Computed values

HSE06 run on alpha-thorium(IV) silicate finished: calculated least direct gap = 7.00 eV
r2SCAN+rVV10 run on CrHfF6 in I4/mmm finished: energy of formation = -3.52 eV per atom
r2SCAN run on Ca2PCl in No. 166 finished: density = 2.39 g/cm³, cohesive energy = 4.15 eV/atom
PBE0 run on CrBO3 in R-3c finished: band gap by PBE0 = 5.03 eV
PBE run on K2TiAs2 in Ibam finished: net moment = 0.00 μB per atom
r2SCAN run on SnCl2 (tin dichloride) in No. 14 finished: volume = 32.3 Å³ per atom [observed: SnCl2 (Pnma): volume = 26.49 Å³/atom (diffraction)]
r2SCAN+rVV10 run on Cs2AgAsBr6 in P4mm finished: calculated band gap = 0.12 eV
r2SCAN run on Ga2RuMg in No. 225, no spin finished: energy of formation = -0.15 eV per atom